First-principles data

r2SCAN meta-GGA run on Sc2Au4ZnGa [R-3m] finished: shear modulus = 15.5 GPa, Young's modulus = 44.6 GPa, Poisson ratio = 0.44, density = 12 g/cm³, hydrostatic bulk modulus = 120 GPa, universal anisotropy index = 2.0
r2SCAN meta-GGA run on LaAl [Cmcm] finished: reflectance (450 nm) = 63 %, reflectance (550 nm) = 63 %, reflectance (633 nm) = 61 %, reflectance (650 nm) = 61 %
r²SCAN+rVV10 run on Ca2Bi [P4/nmm] finished: states at the Fermi level = 0.11 per eV per atom
r2SCAN meta-GGA run on Sr2IrPd3As4 [P-4m2] finished: electrons per atom (filled shells, As 4p) = 3.8, band centre from the Fermi level (filled shells, As 4p) = -3.93 eV
r²SCAN+rVV10 shifted to the HSE06 gap run on NaAcOBr2 [P4/nmm] finished: refractive index at 589 nm (across c) = 1.90, refractive index at 589 nm (along c) = 1.87
r2SCAN meta-GGA run on Mg5Rh6Zn [Immm] finished: absorption of a small sphere in water (400 to 700 nm) = 25 μm²/μm³, absorption of a small sphere in water (700 to 1350 nm) = 5.3 μm²/μm³
r2SCAN meta-GGA run on Rb2CdO2 [Pbcn] finished: electron effective mass = 0.39 m_e
r²SCAN+rVV10 run on TiTe2 [P63mc] finished: volume = 27.8 Å³/atom [observed: TiTe2 (P-3m1): volume = 26.76 Å³/atom (diffraction)]